First-principles data

Ag14Sb12O37 (P3, #143); r2SCAN meta-GGA; magnetic moment per atom: 0.0 μB/atom
CaSnI4 (P2/m, #10); r2SCAN meta-GGA; magnetic moment per atom: 0.0 μB/atom
MgGe28MoTe6Se24 (P1, #1); r2SCAN meta-GGA (remark: the magnetic order is undecided); magnetic moment per atom: 0.1 μB/atom
Ni3Ga4Ge3 (Im-3m, #229); r2SCAN meta-GGA; magnetic moment per atom: 0.0 μB/atom
Ca2SiS4 (calcium thiosilicate) (Fd-3m, #227); r2SCAN meta-GGA; magnetic moment per atom: 0.0 μB/atom
Hf4Ag2AlN2 (P63/mmc, #194); r2SCAN meta-GGA; magnetic moment per atom: 0.0 μB/atom
PaCo2 (P-3m1, #164); r2SCAN+rVV10 (remark: the magnetic order is undecided); magnetic moment per atom: 0.4 μB/atom
ilmenite nickel titanate (R-3, #148); r2SCAN+U; magnetic moment per atom: 0.0 μB/atom; vs measured: saturation moment per atom = 0.446 μB (in a saturating field, 1.5 K, pulsed-field magnetisation)
BC8 tin; r2SCAN+rVV10; magnetic moment per atom: 0.0 μB/atom
W3TcC4 (P-6m2, #187); r2SCAN meta-GGA; magnetic moment per atom: 0.0 μB/atom
K2LaTh5O11N (Pm, #6); HSE06 hybrid DFT; magnetic moment per atom: 0.0 μB/atom
Ta7WSi16 (P3121, #152); DFT (PBEsol); magnetic moment per atom: 0.0 μB/atom
CuSiO3 (Pmma); r2SCAN+U+rVV10; magnetic moment per atom: 0.0 μB/atom
GeSi7C8 (P63mc); r2SCAN meta-GGA; magnetic moment per atom: 0.0 μB/atom
Hf10SnO21 (P-1, #2); r2SCAN meta-GGA; magnetic moment per atom: 0.0 μB/atom
B3As2P (Imm2, #44); HSE06+D3; magnetic moment per atom: 0.0 μB/atom
K2Zn3H8 (Pc, #7); r2SCAN meta-GGA; magnetic moment per atom: 0.0 μB/atom
Rb11La8Ta12O47(OH) (P1, #1); HSE06 hybrid DFT; magnetic moment per atom: 0.0 μB/atom
Na7Li (P4/nmm, #129); r2SCAN meta-GGA; magnetic moment per atom: 0.0 μB/atom
TlZrF7 (P21/c, #14); DFT (PBEsol); magnetic moment per atom: 0.0 μB/atom
ZrTiIn2Si3Te (Cmcm, #63); r2SCAN+rVV10; magnetic moment per atom: 0.0 μB/atom
CaCuGa (Pnma, #62); DFT (PBEsol); magnetic moment per atom: 0.0 μB/atom
Y4MgGeSi2 (I4/mcm, #140); r2SCAN meta-GGA (remark: the magnetic order is undecided); magnetic moment per atom: 0.1 μB/atom
Zn3P2S8 (P-4n2, #118); r2SCAN meta-GGA; magnetic moment per atom: 0.0 μB/atom
FeAu2Al2 (I4/mmm); r2SCAN meta-GGA; magnetic moment per atom: 0.0 μB/atom
Sr3Ir2O7 (P2/c, #13); r2SCAN meta-GGA; magnetic moment per atom: 0.0 μB/atom
LiCrF6 (P-1, #2); r2SCAN+U+rVV10 (remark: the magnetic order is undecided); magnetic moment per atom: 0.1 μB/atom
Cs3K3Ba4Ta2O12 (F222); r2SCAN+rVV10; magnetic moment per atom: 0.0 μB/atom
CsSr2Nb3O10 (P4/mmm, #123); r2SCAN meta-GGA; magnetic moment per atom: 0.0 μB/atom
Bi2HgO2SeS (Pmm2, #25); r2SCAN meta-GGA; magnetic moment per atom: 0.0 μB/atom
Cd4Zn12Se15 (I-43m, #217); r2SCAN meta-GGA; magnetic moment per atom: 0.0 μB/atom
Cu2Au2O3 (I41/amd, #141); r2SCAN meta-GGA; magnetic moment per atom: 0.0 μB/atom